Simulation summary

| Compound | Space group | Case | Method | Remark | Result | experimental value |
|---|---|---|---|---|---|---|
| trigonal Sn5Si2C | P3m1, No. 156 | - | PBEsol | - | near-Fermi-level density of states (DOS, window half-width ≈ 0.2 eV) 0.270 states/eV per atom; VRH shear modulus G 26.05 GPa; isotropic Young's modulus in the Voigt–Reuss–Hill (VRH) scheme 67.74 GPa; elastic stiffness coefficient c11 85.84 GPa; elastic stiffness coefficient c12 42.04 GPa; elastic stiffness coefficient c13 32.25 GPa | - |
| epsilon-Bi2O3 | - | under biaxial strain of -1.5% in the (100) plane | r2SCAN | doubtful: two programs disagree under PBEsol | a-axis lattice constant 5.211 Å | Bi2O3 (Pccn): a = 4.955, b = 12.73, c = 5.585 Å (293 K, diffraction, on the paper's own axes) |
| monoclinic Hf2PtSe2S2Te2 | Cm, No. 8 | - | HSE06+D3(BJ) | - | calculated VBM–CBM gap 0.59 eV | - |
| trigonal Co5Pd | P-3m1, No. 164 | - | PBEsol | - | cell volume per atom 11.3 Å³ per atom | - |
| hexagonal VWS2Te2 | P-6m2, No. 187 | - | r2SCAN+rVV10 | - | near-Fermi-level density of states (DOS, window half-width ≈ 0.2 eV) 0.476 states/eV per atom; spin polarization near the Fermi level 24.79 %; largest single-site spin moment (m_max) 1.222 μB | - |
| monoclinic Li2Ga2Se3Te | C2, No. 5 | - | PET-MAD-S 1.6 (machine-learned potential) | - | cell volume per atom 24.9 Å³ per atom | - |
| rhombohedral Ca2Ni3As | R-3m, No. 166 | - | r2SCAN | - | cell volume per atom 15.8 Å³ per atom | - |
| orthorhombic Be2CdSe2Te | Cmc2_1, No. 36 | - | HSE06 | - | cell volume per atom 21.9 Å³ per atom | - |
| ZnCdSn2P2As2 | C2 | - | HISS | - | cell volume per atom 25.0 Å³ per atom | - |
| cubic ScZrRhCu | F-43m, No. 216 | under biaxial strain of +1.5% in the (001) plane | HSE06 | without LO-TO splitting | maximum zone-center phonon frequency (no LO-TO splitting) 243 cm^-1 | - |
| monoclinic BaPbC4N4S4 | C2, No. 5 | - | r2SCAN | - | cell volume per atom 20.4 Å³ per atom | - |
| Rb3K3OTe2 | Fmm2 | - | r2SCAN+D3(BJ)-ATM | - | average electronic part of the relative permittivity 3.857; static refractive index n(0) averaged over directions 1.964 | - |
| orthorhombic Ge2Sn5Si | Cmm2, No. 35 | under biaxial strain of -1.5% in the (001) plane | GFN1-xTB (tight binding) | doubtful: it relaxed to a cell whose proportions differ from the given one's by over 8%; without LO-TO splitting | maximum zone-center phonon frequency (no LO-TO splitting) 386 cm^-1 | - |
| orthorhombic SnSiO4 | Cmmm, No. 65 | (010) plane strained biaxially by +3%, remaining dimensions unchanged | rigid-ion Morse (force field) | - | ΔE vs. the undeformed cell 37.42 meV atom⁻¹; direction-averaged in-plane stress σip (positive for tension) 18.38 GPa | - |
| BaSiP2O8 | C2/m | -3% uniaxial strain along [010], other dimensions held | r2SCAN | - | frequency of the lowest Γ-point optical mode (negative values denote imaginary frequencies) 76.19 cm^-1; average electronic part of the relative permittivity 2.741; static refractive index n(0) averaged over directions 1.656 | - |
| monoclinic BeCdHgSe3 | Cm, No. 8 | - | PET-OMAD-S+D3(BJ) (machine-learned potential) | - | bulk modulus B 62 GPa | - |
| cubic TaNiSi | F-43m, No. 216 | under biaxial strain of -1% in the (001) plane | r2SCAN | doubtful | room-temperature resistivity 71.1 micro-ohm cm | - |
| orthorhombic In3GaPSb3 | Amm2, No. 38 | - | LDA | - | calculated VBM–CBM gap 0.00 eV | - |
| Mg3MoO6 | R3 | - | PBEsol | without LO-TO splitting | maximum zone-center phonon frequency (no LO-TO splitting) 775 cm^-1 | - |
| Zr3TaNi2 | Fmm2 | - | PBEsol | - | frequency of the lowest Γ-point optical mode (negative values denote imaginary frequencies) 106.1 cm^-1; λep 0.466; average distance an electron travels between collisions at 300 K 3.175 nm | - |
| BaSc2ZnSe5 | I4/mcm | - | HSE06 | - | calculated VBM–CBM gap 0.77 eV | - |
| rhombohedral ZrSi5N8 | R-3m, No. 166 | - | PBEsol | - | static relative permittivity 27.0 | - |
| GdTaO4 | P2/c | - | M06-SX | - | net magnetization 1.17 μB/atom | GdTaO4 (C2/c): saturation moment per atom = 1.147 μB (powder, saturating magnetisation at 2 K and 9 T) |
| tetragonal Li2BaTiO4 | I-42m, No. 121 | - | rigid-ion Morse (force field) | - | bulk modulus B 73 GPa | - |
| monoclinic Sn2ZnO3 | P2_1/m, No. 11 | - | PBEsol | without LO-TO splitting | maximum zone-center phonon frequency (no LO-TO splitting) 571 cm^-1 | - |
| In2GaAl2Sb5 | R3m | - | GAM | without LO-TO splitting | maximum zone-center phonon frequency (no LO-TO splitting) 296 cm^-1 | - |
| tetragonal Ti3NbCN3 | P4mm, No. 99 | - | GFN1-xTB (tight binding) | - | cell volume per atom 8.8 Å³ per atom | - |
| tetragonal Li2GaBTe4 | I-4, No. 82 | - | SCAN+rVV10 | - | hole effective mass (harmonic mean over directions) 0.342 m0 | - |
| tetragonal GaAl4P5 | I-4, No. 82 | under biaxial strain of +0.8% in the (001) plane | r2SCAN | without LO-TO splitting | maximum zone-center phonon frequency (no LO-TO splitting) 438 cm^-1 | - |
| BaCu2HfS4 | I222 | -2.4% uniaxial strain along [100] | PBEsol | - | cell volume per atom 22.5 Å³ per atom | - |
| rhombohedral Sc2S3 | R-3c, No. 167 | - | HSE06 | - | calculated VBM–CBM gap 2.59 eV | Sc2S3 (Fddd): band gap = 2.8 eV |
| monoclinic La6SbAs3Se2 | C2, No. 5 | - | HSE06 | - | calculated VBM–CBM gap 0.00 eV | - |